Calculated properties

We ran PBEsol on NbTi2TaGe4 [Pmmm] (at 16 GPa) and found that its electronic density of states near the Fermi level (within about 0.2 eV) is 0.507 states/eV per atom.

We ran LDA on PbCdS₂ [R3̄m] and found that its atomic volume is 22 Å3/atom.

When Ca2AsH [P-6m2] (at 6 GPa) is calculated with LAK, the harmonic average of the effective mass of holes over crystal directions is 1.116 m_0.

When 2H-WSSe [P63mc] (at 1 GPa) is calculated with GFN1-xTB (tight binding), the calculated min. direct gap is 2.129 eV. In experiments on WSSe (alloy, P63/mmc), the optical gap is 1.77 eV (1 layer, micro-photoluminescence peak).

We ran AM05 on CsW2O6 [Fd-3m] and found that its calculated band gap is 0.0 eV.

When hexagonal CuSe (+1.6% (0001) biaxial strain) is calculated with PET-OMat-S (machine-learned potential), the atomic volume is 21 Å3/atom. As measured, unstrained CuSe (P63/mmc) has a volume of 19.31 Å³/atom (diffraction).

We ran r2SCAN on TeMoO₆ [Pmm2] (remark: doubtful: it includes the strain energy of another functional's geometry) and found that its formation energy per atom is -1.5 eV atom⁻¹.

When SnSb₂S₂Te₂ [I4̄m2] is calculated with r2SCAN, the electronic density of states near the Fermi level (within about 0.2 eV) is 0.330 states/eV per atom.

When MgPb₃Se₂Te₂ [P3m1] is calculated with GLLB-SC (remark: doubtful), the electron effective mass m* is 0.71 m_0.

When AuInAl [F4̄3m] is calculated with PBE, the electronic density of states near the Fermi level (within about 0.2 eV) is 0.309 states/eV per atom, the average band velocity magnitude at EF is 11.70 10⁵ m/s, the Hill-averaged shear modulus GH is 23.28 GPa, the Young's modulus E in the Hill approximation is 63.52 GPa, the elastic tensor component C11 is 102.5 GPa and the elastic tensor component C12 is 65.67 GPa.

We ran PBEsol on ordered GaP₀.₇₅As₀.₂₅ [Cm] and found that its harmonic average of the effective mass of holes over crystal directions is 0.176 m_0, its Hill-averaged shear modulus GH is 50.48 GPa, its Young's modulus E in the Hill approximation is 125.3 GPa, its Poisson's ratio νH in the Hill approximation is 0.241 and its theoretical Vickers hardness (Hv, empirical model) is 7.623 GPa.

We ran AM05 on a sheet of VSeTe (+0.5% biaxial strain in its plane) and found that its magnetic moment per atom is 0.3 μ_B/atom.

When Ba2ZrSnO6 [P4/mmm] (+0.5% uniaxial strain along [100]) is calculated with r2SCAN, the electron effective mass m* is 0.33 m_0.

We ran LDA on B₆P [R3̄m] (at a pressure of 4.5 GPa) and found that its atomic volume is 8 Å3/atom.

When GeBi₄Te₇ [P3̄m1] (+2.25% shear deformation between [11̄00] and [0001]) is calculated with rev-vdW-DF2, the average nearest-neighbor distance ⟨dNN⟩ is 3.069 angstrom, the shortest Ge nearest-neighbour distance is 3.005 angstrom and the maximum distance from Ge to its first-shell neighbors is 3.032 angstrom.

We ran PBE on SrSi₂ [P3̄m1] and found that its formation energy per atom is -0.4 eV atom⁻¹. Experiment gives SrSi2 (I41/amd) a formation enthalpy of -120.9 kJ/mol (298 K, Knudsen effusion mass spectrometry and weight loss).